DFT results

formula & space group & theory & calculated band gap [eV] & lab value \\
\hline
TiRhCu$_2$ & I4/mmm & r²SCAN & 0.00 & - \\
Li16MgFe8B7O32 & P1 & HSE & 1.66 & - \\
Ag3NSeO3 & R3c & HSE & 1.85 & - \\
ilmenite NaBiO3 & R-3 & an optimally tuned hybrid with spin-orbit coupling & 3.21 & optical gap 2.6 eV (at an unstated temperature) \\
Ca$_{11}$Al$_{14}$O$_{32}$ & C2 & HSE & 4.90 & - \\
LuIn$_3$Al$_8$P$_{12}$ & P1 & DD-RSH-CAM with spin-orbit coupling & 2.49 & - \\
Sr$_{15}$MgNb$_8$O$_{24}$N$_8$ & Cm & HSE & 1.47 & - \\
MgSiAsP & I2$_1$2$_1$2$_1$ & DD-r²SCANH with spin-orbit coupling & 2.09 & - \\
Sc4Mg3Cu & P4/mmm & r²SCAN & 0.00 & - \\
rhombohedral antimony(III) telluride & - & HSE & 0.26 & band gap 0.3 eV (rhombohedral) \\
In$_2$SbP & P-4m2 & HSE & 0.39 & - \\
SrSi$_2$B$_2$O$_8$ & P-1 & r²SCAN+rVV10 & 7.09 & - \\